| Crystal | Space group | Case | Method | Remark | Result | experimental value |
|---|---|---|---|---|---|---|
| MgCdZnS3 | P3m1 | - | PBEsol+D3 | - | E_f -1.0 eV/atom | - |
| RuCuGa | I4mm, No. 107 | - | DFT (PBEsol) | - | calculated band-gap energy 0.0 eV | - |
| Cd2SnGeO6 | R3, No. 146 | - | B3LYP | - | calculated E_g^dir 2.567 eV | - |
| ordered AlP0.5As0.5 | Cm, No. 8 | - | DFT (PBEsol) | - | bulk modulus B 79 GPa | - |
| strontiofluorite (strontium difluoride) | - | - | DFT (PBE) | - | volume 17 Å³ per atom | volume 16.26 Å³/atom (diffraction) |
| TaWSSe3 | P3m1 | - | LAK | - | electronic density of states near the Fermi level (within about 0.2 eV) 0.400 states/eV per atom | - |
| lonsdaleite (carbon) | - | ε_biax = -1% in the (0001) plane | MACE-MPA-0 (machine-learned potential) | without LO-TO splitting | ω_max(Γ) 1247 cm^-1 | unstrained C (diamond, Fd-3m): highest zone-centre phonon 1332 cm⁻¹ (single crystal, T2g, Raman) |
| In2Ga4As5Sb | P3m1, No. 156 | uniaxial [11-20] strain of -1% | HSE06 hybrid DFT | doubtful: the step to a band edge, which was taken from another method's bands, may not hold here | calculated band-gap energy 0.0 eV | - |